Formula, Symmetry, lab value, Theory, Result
Cd2(C4O4)(OH)2, Pbca, "volume = 11.34 Å³/atom (291 K, diffraction)", r2SCAN+rVV10, atomic volume 11 A^3/atom
RbPbCuS2, P2/c, -, r2SCAN+rVV10, size of the S NMR quadrupolar coupling C_Q 6.91 MHz; position of the highest-frequency peak in the sulfur NQR spectrum 3.48 MHz